Simulation summary

* ordered MgS0.5Se0.25Te0.25 [P4mm]: HSE06 calculated energy band gap 1.87 eV
* SrS2 [C2/c]: r2SCAN V/N 25.7 Å³ per atom
* chalcopyrite InCuTe2: rev-vdW-DF2 calculated energy band gap 0.00 eV; vs experiment: band gap = 0.95 eV (chalcopyrite, 298 K)
* Ge3Si6C [Cm], +3% uniaxial strain along [001], other dimensions held: GFN1-xTB (tight binding) energy difference ΔE with respect to the unstrained lattice 9.341 meV atom⁻¹, longitudinal stress in uniaxial tension (+) or compression (−) 4.744 GPa
* Bi2Zn2Sr [P-3m1]: PET-MAD-S 1.6 (machine-learned potential) formation enthalpy -0.44 eV per atom
* VBaO2H [P4/mmm]: BLYP DOS within ~0.2 eV of EF 0.456 states/eV per atom, spin polarization around the Fermi energy 98.15 %, highest spin moment of any atom 1.830 μB
* CaZn3Au4 [P4/mmm]: r2SCAN+D3(BJ)+SOC calculated energy band gap 0.00 eV
* TaCrSiC3 [P3m1], on the lattice of TaMoSiC3: LAK DOS within ~0.2 eV of EF 0.284 states/eV per atom, spin polarization around the Fermi energy -35.30 %, highest spin moment of any atom 2.587 μB
* Ba2GeS4 [Ama2]: r2SCAN V/N 29.3 Å³ per atom; vs experiment: Ba2GeS4 (Pnma): volume = 26.92 Å³/atom (diffraction)
* Y2Se3 [C2/m]: r2SCAN+D3(BJ) (remark: doubtful: it includes the strain energy of another functional's geometry) formation enthalpy -2.22 eV per atom
* SnCdCa [P63mc]: MACE-MPA-0 (machine-learned potential) formation enthalpy -0.52 eV per atom
* SnCdNa2Br6 [R3]: HSE06 calculated energy band gap 2.97 eV